First-principles data

With DFT-PBEsol, we obtain for AlVO4 in F-43m a static k value of 4. Calculations on NaNCO in R3m (at 2.5 GPa) with GW (G₀W₀@PBE) yield a calculated minimum direct band gap of 7.984 eV. With hybrid DFT (HSE06), we obtain for Pt4Ti in I4/m a D(E) averaged from about 0.4 eV below to about 0.4 eV above EF of 0.823 states/eV per atom, a Hill-averaged shear modulus GH of 81.09 GPa, a Hill-averaged Young's modulus of 220.0 GPa, a second-order elastic constant C11 of 363.8 GPa, a second-order elastic constant C12 of 185.6 GPa and a second-order elastic constant C13 of 218.8 GPa. In experiments on VS2 (P-3m1), the highest zone-centre phonon is 390 cm⁻¹ (powder, 5 K, far-infrared absorption in a CsI pellet). Calculations on 1T-vanadium disulfide with HSE06+D3(BJ) (remark: without LO-TO splitting) yield a highest-frequency Γ mode without LO–TO splitting of 443 cm⁻¹. Calculations on Cd2MgS3 in P3m1 (-3% biaxial strain parallel to (0001)) with hybrid DFT (HSE06) yield a calculated minimum direct band gap of 2.452 eV. With DFT-PBEsol, we obtain for Ti3Ge in I4/mmm a ρ(300 K) of 48 uOhm cm. With DFT-PBEsol, we obtain for HfCu2Ba2Se4S in Cm a calculated electronic band gap of 0.0 eV. Calculations on Al5AgNbTi in P4/mmm (in the unit cell of TiNbCuAl5) with BEEF-vdW yield a D(E) averaged from about 0.2 eV below to about 0.2 eV above EF of 0.742 states/eV per atom. With optB88-vdW, we obtain for VW2Si2C5 in P3m1 a mean atomic volume of 12 Å3/atom. With PET-OMAD-S (machine-learned potential), we obtain for Pb6SSe5 in C2/m a lowest zone-center optical phonon frequency (negative if imaginary) of 35.67 cm⁻¹. With DFT (r2SCAN), we obtain for RuNiAgAl2 in I4mm a mean atomic volume of 14 Å3/atom. With optB88-vdW, we obtain for AgGaSSe in R3m (remark: doubtful: it includes the strain energy of another functional's geometry) an E_f of -0.1 eV atom⁻¹.